Computed values

At the DFT (LDA) level, SnTaS2Se2 (space group P3m1) shows an electronic density of states near the Fermi level (within about 0.2 eV) of 0.478 states/eV per atom.
At the DFT (PBEsol) level, WMoO4 (space group P21/c) (remark: doubtful) shows an electronic density of states near the Fermi level (within about 0.4 eV) of 0.349 states/eV per atom.
At the DFT (PBEsol) level, C14 Laves phase NbCo2 (remark: doubtful) shows a mean atomic volume of 12.3 Å³/atom. Measurements on NbCo2 (Fd-3m) find a volume of 12.95 Å³/atom (diffraction).
According to PET-MAD-S 1.6 (machine-learned potential), Mg6CdZnO8 (space group P2/m) ((010) plane strained biaxially by +0.5%) has a ΔE vs. the undeformed cell of 0.575 meV per atom and a mean in-plane stress σ∥ (positive = tensile) of 1.793 GPa.
According to DFT (LDA), L10 CoPt (space group P4/mmm) (spin-polarized, FM) has an electronic density of states near the Fermi level (within about 0.4 eV) of 1.272 states/eV per atom, a degree of spin polarisation around EF of -56.27 % and a maximum atom-resolved spin moment of 1.835 μ_B. Measurements on CoPt (P4/mmm) find an ordered moment of 1.7 μB (for Co, on a powder).
At the PBE+D3(BJ) level, In2PI (space group P3m1) (at p = 6 GPa) shows a mean atomic volume of 24.7 Å³/atom.
According to DFT (PBE), a nanosheet of HfSnS2Se2 (in-plane strain: +0.8%, biaxial) has an electronic density of states near the Fermi level (within about 0.2 eV) of 0.111 states/eV per atom, a ΔE vs. the undeformed cell of 0.994 meV per atom and an avg. in-plane σ2D (tension > 0) of 0.561 N/m.
At the rVV10 level, PbZnSe2 (space group P63mc) shows a minimum optical phonon frequency ω_min at the Γ point (imaginary modes negative) of 18.88 cm⁻¹.
According to PBE+D3(BJ), HgZnS2 (space group P63mc) has a bulk modulus K of 64 GPa.
At the MACE-MPA-0 (machine-learned potential) level, Ta5VN3 (space group Cm) shows a Hill shear modulus of 109.5 GPa, a Hill-averaged Young's modulus of 292.2 GPa, a Poisson's ratio νH in the Hill approximation of 0.335, a longitudinal wave speed cL in a polycrystal of 5.604 km/s, a vt (polycrystal) of 2.794 km/s and a Debye temperature from elastic wave velocities of 395.7 K.
At the SevenNet-l3i5 (machine-learned potential) level, Ba2ZrMoO6 (space group Fm-3m) (-3.6% uniaxial deformation along [111], cell otherwise fixed) shows a ΔE vs. the undeformed cell of 13.85 meV per atom and an applied uniaxial stress (σ > 0 for tension) of -8.543 GPa.
According to DFT (PBE), Ba2TiSnO6 (space group Fm-3m) has a mean atomic volume of 13.8 Å³/atom.
At the PW91 level, TaW3 (space group Fm-3m) shows a mean atomic volume of 16.6 Å³/atom.
According to WC, Si2GeSn (space group P3m1) (-2.25% axial strain in the [1-100] direction) (remark: without LO-TO splitting) has a maximum zone-center phonon frequency (no LO-TO splitting) of 448 cm⁻¹.
At the DFT (PBEsol) level, SrY2CoO5 (space group Immm) shows a length of lattice vector a of 3.624 Å, a unit cell dimension b of 5.627 Å, a cell parameter along the c axis of 11.29 Å, a ρ of 5.831 g/cm^3, an average nearest-neighbor distance of 2.168 Å and a d_min(O–first shell) of 1.812 Å.
At the vdW-DF-C09 level, kotulskite (PdTe) (space group P63/mmc) shows an electronic density of states near the Fermi level (within about 0.2 eV) of 0.495 states/eV per atom and a mean Fermi velocity ⟨vF⟩ of 5.918 10⁵ m/s.
At the DFT (PBE) level, Al12As9SbP2 (space group Pm) ((010) plane strained biaxially by +1.2%) shows a mean atomic volume of 23.9 Å³/atom.
According to WC, ZrW2TiSi4 (space group Pm) has an electronic density of states near the Fermi level (within about 0.2 eV) of 0.667 states/eV per atom.
At the SevenNet-0 (machine-learned potential) level, Ga2Al2SnO8 (space group C2/m) ((001) plane strained biaxially by +1%) shows a ΔE vs. the undeformed cell of 2.026 meV per atom and a mean in-plane stress σ∥ (positive = tensile) of 2.858 GPa.
At the DFT (r2SCAN) level, ZrGeSi2O8 (space group C2/m) (+2.4% biaxial strain in the (001) plane) shows a longest center-to-vertex distance in the Ge coordination polyhedron of 1.948 Å and a lattice strain Δd/d0 of the (001) planes of -2.340 %.
According to GFN1-xTB (tight binding), Si2GeC (space group P-4m2) (-0.8% uniaxial strain along [110]) has a mean atomic volume of 16.3 Å³/atom.
At the rev-vdW-DF2 level, In2AlPAs2 (space group Imm2) (under +4.5% shear between [010] and [001]) (remark: doubtful: the gap is so narrow that the bands may be inverted) shows an orientationally averaged effective hole mass (harmonic average) of 0.066 m0.
According to PBE+D3, GaIn2 (space group I4/mmm) has a mean atomic volume of 24.0 Å³/atom.
At the TPSS level, Sr2HfSnO6 (space group P4/mbm) shows a calculated minimum direct band gap of 2.862 eV.